Q: What does HISS give for CoFeSi in No. 62 (at 10 GPa) (remark: doubtful: the cells may be in different spin or electronic states, so their differences needn't come from the stated change)?
A: The total magnetic moment per atom is 1.1 μB per atom.

Q: What does DFT (LDA) give for Fe2NiZnP in P4/mmm (remark: not the ground state)?
A: The total magnetic moment per atom is 0.7 μB per atom.

Q: What does WC give for Fe2SrBa3Se9 in No. 156 (at 6 GPa) (remark: not the ground state)?
A: The total magnetic moment per atom is 0.0 μB per atom.

Task: estimate the DFT-PBEsol result for Pt12CuMnTa2 in No. 139 (+0.5% biaxial strain in the (001) plane).
Answer: total magnetic moment per atom 0.3 μB per atom

Task: estimate the HISS result for Ga2Co2Se5 in No. 164 (at 3 GPa).
Answer: total magnetic moment per atom 0.2 μB per atom

Task: estimate the DFT (r2SCAN) result for MnGdSi in No. 129 (-0.5% biaxial strain in the (100) plane).
Answer: total magnetic moment per atom 3.2 μB per atom
Experiment gives unstrained MnGdSi (P4/nmm) a saturation moment per atom of 1.667 μB (magnetisation).

Q: What does r2SCAN+SOC give for Pt6MoNb in No. 123 (-1.5% biaxial strain in the (001) plane)?
A: The total magnetic moment per atom is 0.4 μB per atom.

Task: estimate the hybrid DFT (HSE06) result for Pd3CoFe4 in No. 123.
Answer: total magnetic moment per atom 2.0 μB per atom

Task: estimate the HSE12 result for PuGe in Pnma (+0.5% biaxial strain in the (100) plane).
Answer: total magnetic moment per atom 2.9 μB per atom

Task: estimate the r2SCAN+D3(BJ) result for C6H14Cl4CoN2 in No. 14.
Answer: total magnetic moment per atom 0.1 μB per atom

Task: estimate the hybrid DFT (HSE06) result for CuUBa2O6 in No. 139.
Answer: total magnetic moment per atom 0.1 μB per atom

Q: What does HISS give for Ni3Co in P63/mmc (+1.2% biaxial strain in the (0001) plane) (remark: doubtful: the run may have ended in a false, metastable or unconverged electronic or spin state)?
A: The total magnetic moment per atom is 1.2 μB per atom.
Experimentally, unstrained Ni3Co (alloy, Fm-3m) has a saturation moment per atom of 0.9625 μB (magnetic induction).